First-principles data

With DFT-PBE, we obtain for germanium (remark: doubtful) a Hill-averaged shear modulus G_H of 38.97 GPa, a Hill Young's modulus E_H of 95.99 GPa, a C11 of 99.40 GPa, a C12 of 39.74 GPa, a C44 of 46.60 GPa and a polycrystalline Poisson's ratio ν (Hill average) of 0.232. In experiments on Ge (Fd-3m), the shear modulus is 55.3 GPa, the Young's modulus is 138 GPa, the C11 is 129 GPa (cubic, single crystal, 298 K), the C12 is 48.3 GPa (single crystal, 298 K), the C44 is 66.8 GPa (diamond cubic, single crystal, 298 K, n-type, 45 ohm cm) and the Poisson's ratio is 0.278 (cubic).